Relaxed structures from a DFT study of 2H-MoTe2 (P63/mmc) with F on 6.25% of the Te sites (1.6×10²¹ cm⁻³); bulk layered crystal, periodic array of neutral dopants, at the undoped r2SCAN+rVV10 lattice

They can include metastable forms, forms that only their symmetry keeps from distorting, and reference structures, such as a clean host or a free molecule. Many lattices were held, and may come from another functional.

A doped cell (1 F, 8 Mo and 15 Te atoms, net moment 1 μB), relaxed in r2SCAN+rVV10 on the undoped crystal's lattice:
24
Lattice="3.5422 -6.1353 0 -3.5422 -6.1353 0 0 0 -14.1809" pbc="T T T"
Te 0.002 -8.178 -12.403
Te -1.766 -5.116 -12.403
Te 1.77 -5.116 -12.403
Te -0.004 -2.043 -12.398
Mo 0 -10.226 -10.614
Mo -1.77 -7.159 -10.603
Mo 1.768 -7.156 -10.599
Mo 0.002 -4.09 -10.603
Te -0.002 -8.189 -8.806
Te -1.776 -5.11 -8.811
Te 1.778 -5.107 -8.806
Te -0.001 -2.044 -8.807
Te -1.8 -7.129 -5.364
Te -0.04 -4.079 -5.364
Te 1.74 -7.14 -5.331
F -0.33 -10.035 -4.838
Mo -0.065 -8.27 -3.586
Mo 1.816 -5.012 -3.586
Mo -0.002 -2.044 -3.572
Mo -1.679 -5.166 -3.461
Te 1.716 -7.126 -1.848
Te 0.068 -10.265 -1.734
Te -1.734 -7.221 -1.738
Te 0.073 -4.091 -1.738

A doped cell (Mo8Te15F, net moment 0.8 μB), relaxed in r2SCAN+rVV10 on the undoped crystal's lattice:
{"group": "P3m1", "cell": {"a": 7.084, "c": 14.181}, "sites": [["F", "1a", 0, 0, 0.6427], ["Mo", "1a", 0, 0, 0.2527], ["Mo", "1c", "2/3", "1/3", 0.7475], ["Mo", "3d", 0.138, 0.2759, 0.7483], ["Mo", "3d", 0.5004, 0.0007, 0.2541], ["Te", "1a", 0, 0, 0.8965], ["Te", "1c", "2/3", "1/3", 0.1265], ["Te", "1c", "2/3", "1/3", 0.381], ["Te", "3d", 0.006, 0.503, 0.6254], ["Te", "3d", 0.0132, 0.5066, 0.8666], ["Te", "3d", 0.1659, 0.3318, 0.3803], ["Te", "3d", 0.1676, 0.3351, 0.1272]]}
